DFT results

| compound | space group | case | functional | remark | result | experiment |
|---|---|---|---|---|---|---|
| příbramite (CuSbSe2) | Pnma | - | PBEsol+D3(BJ) | doubtful: it includes the strain energy of another functional's geometry | E_form -0.06 eV/atom | formation enthalpy = -98.49 kJ/mol, or -0.2552 eV/atom (powder, 298 K, EMF) |
| Cs₂SiS₃ | C2/m | ε_[010] = -1.5%, uniaxial | HSE06 | - | calculated band gap Eg 4.03 eV | - |
| Te₄SbAs₃I₄ | Cm | - | LDA | - | calculated band gap Eg 0.79 eV | - |
| AlCsSi | P6̄m2 | - | GAM | - | E_form 0.47 eV/atom | - |
| Mg5SSe4 | Immm | at 2 GPa | PBEsol | without LO-TO splitting | top zone-centre optical mode 322 cm⁻¹ | - |
| Ga₃Rh₄Y₂BC₂ | Amm2 | - | r²SCAN | - | E_form -0.38 eV/atom | - |
| Ag₂B₂TeS₂Se | C2 | ε_biax = +2.4% in the (001) plane | r²SCAN | - | volume per atom 19.0 Å^3/atom | - |
| Ti₂NSb | R3m | - | r²SCAN+SOC | - | density of states within about 0.2 eV of the Fermi energy 0.486 states/eV per atom; mean Fermi speed 4.561 10⁵ m/s | - |
| Ga₃Co₂ | P3̄m1 | - | PBEsol+DMFT | - | calculated band gap Eg 0.00 eV | - |
| ZrSrAs₂O₈ | C2/m | at 12 GPa | r²SCAN | - | volume per atom 12.5 Å^3/atom | - |
| CsRbTe | F-43m | - | PBEsol | - | calculated lowest direct bandgap 2.240 eV | - |
| AgYO₂ | P6₃/mmc | - | PBEsol | - | volume per atom 16.1 Å^3/atom | - |